Simulation summary

La2C3 [I-43d], +0.8% biaxial strain in the (001) plane; PET-MAD-S 1.6 (machine-learned potential); average volume per atom 17 Å3/atom; vs experiment: unstrained La2C3 (I-43d): volume = 17.14 Å³/atom (diffraction)
IrNbS₄, freestanding sheet, on the lattice of TaNbS4; rSCAN; valence band maximum below the vacuum level 5.2 eV
cubic BaMgFeH₆ [No. 216]; optB88-vdW; theoretical band gap 1.5 eV
antifluorite Mg2Sn [Fm-3m]; DFT (PBEsol); bulk modulus B 44 GPa; vs experiment: bulk modulus = 41 GPa